Calculated properties

In the lab, unstrained WO3 (P21/c) shows a volume of 13.24 Å³/atom (diffraction). Calculations on monoclinic WO3 in P2_1/c, monoclinic (-3% strain applied along the [100] axis) with r2SCAN yield a volume of 13 Å³ per atom. With DD-RSH-CAM, we obtain for trigonal ordered Cd0.875Zn0.125Te in P3m1, trigonal a calculated band gap of 1.8 eV. Calculations on orthorhombic ordered Cs1.5Rb0.5SbF5 in Amm2, orthorhombic with r2SCAN yield a mean electronic relative permittivity of 2.393 and a long-wavelength refractive index (mean over directions) of 1.547. Experiment gives unstrained TaS2 (Fmm2) a volume of 35.06 Å³/atom (diffraction). Calculations on 4Hb-TaS2 in P63/mmc (+0.5% biaxial strain in the (0001) plane) with r2SCAN+D3(BJ)-ATM yield a volume of 20 Å³ per atom. Measurements on NiGa2S4 (trigonal layered, P-3m1) find a highest zone-centre phonon of 450 cm⁻¹ (single crystal, Raman scattering). Calculations on tetragonal NiGa2S4 in I-4, tetragonal with MACE-MPA-0 (machine-learned potential) (remark: without LO-TO splitting) yield a highest zone-center phonon of 313 cm⁻¹. Calculations on trigonal B3PAsSb in P3m1, trigonal (at 8 GPa) with evGW@r2SCAN yield a calculated band gap of 1.1 eV. With PET-OMat-S (machine-learned potential), we obtain for rhombohedral TiVMo2O6 in R3, rhombohedral ((0001) in-plane biaxial strain of +3.6%, no out-of-plane cell relaxation) (remark: without LO-TO splitting) a highest zone-center phonon of 558 cm⁻¹. With PET-OMat-S (machine-learned potential), we obtain for rhombohedral TlYTe2 in R3m, rhombohedral (remark: without LO-TO splitting) a highest zone-center phonon of 166 cm⁻¹. With r2SCAN, we obtain for orthorhombic MgP2 in Pna2_1, orthorhombic a hole mass (harmonic mean over directions) of 0.850 m_e, a shear modulus (Hill average) of 25.20 GPa, a Young's modulus (Hill average) of 66.25 GPa, a Poisson's ratio (Hill average) of 0.315 and a longitudinal speed of sound in a polycrystal of 6.697 km/s. With HSE06, we obtain for rhombohedral ordered MgS0.5Se0.5 in R-3m, rhombohedral (-1% biaxial strain parallel to (0001)) a calculated band gap of 2.8 eV. With PBEsol, we obtain for tetragonal Mg2Y3Li in P4/mmm, tetragonal (remark: without LO-TO splitting) a highest zone-center phonon of 310 cm⁻¹. Calculations on Pb5SSe3Te in I4mm (-2.25% uniaxial strain along [001], other dimensions held) with HSE06 yield a lowest optical phonon at the zone centre (negative if imaginary) of -63.29 cm⁻¹. Calculations on cubic SnZn3Te4 in P-43m, cubic with HSE06 yield an elastic constant C11 of 49.42 GPa, an elastic constant C12 of 33.73 GPa and an elastic constant C44 of -7.19 GPa. With LDA, we obtain for orthorhombic Ga2AlAs3 in C222_1, orthorhombic a longitudinal speed of sound in a polycrystal of 5.238 km/s, a transverse speed of sound in a polycrystal of 3.033 km/s and an elastic Debye temperature of 356.3 K. Calculations on CdMgZnTe3 in Cm with PBEsol yield a lattice constant a of 7.764 Å, a lattice constant b of 13.43 Å, a lattice constant c of 4.459 Å, a density of 5.105 g/cm³, a mean distance to the nearest neighbour of 2.686 Å and a mean distance from Zn to its 4 nearest neighbours of 2.644 Å. With PBEsol, we obtain for Hf2MoPt in P4/mmm an elastic constant C13 of 126.8 GPa, an elastic constant C33 of 304.8 GPa, an elastic constant C44 of 67.03 GPa, a Drude plasma energy (mean over directions) of 4.882 eV, a Drude plasma energy (in the basal plane) of 5.154 eV and a Drude plasma energy (along c) of 4.286 eV. Calculations on tetragonal ordered CsZn0.5Mg0.5IBr2 in I4/mmm, tetragonal with PBEsol (remark: without LO-TO splitting) yield a highest zone-center phonon of 227 cm⁻¹. With HSE06, we obtain for Ti6CO2 in P-31m (remark: doubtful: it includes the strain energy of another functional's geometry) a formation energy of -1.5 eV per atom. Calculations on tetragonal CdZn2Ga in P4/mmm, tetragonal with HSE06 yield a calculated band gap of 0.0 eV. With PBEsol, we obtain for tetragonal ZrCoNiSi2 in I-4m2, tetragonal (under uniaxial strain of +2% in the [001] direction, other dimensions fixed) a lowest optical phonon at the zone centre (negative if imaginary) of 167.5 cm⁻¹. With PET-OMat-S (machine-learned potential), we obtain for MgMnNi4Au2N2 in I4/mmm (remark: not the ground state) a volume of 12 Å³ per atom. Calculations on orthorhombic NbRuIrCo in Pmmm, orthorhombic with HSE06 yield a formation energy of -0.2 eV per atom. Calculations on Hf4InB2P in P-6m2 (on the lattice of Nb4InB2P) with PBEsol yield a phonon-limited resistivity at 300 K of 28 μΩ cm. Calculations on InGa6As5Sb2 in Imm2 (-1% biaxial strain in the (001) plane) with r2SCAN+SOC (remark: doubtful: the gap is so narrow that the bands may be crossed or inverted) yield a calculated smallest direct gap of 0.068 eV.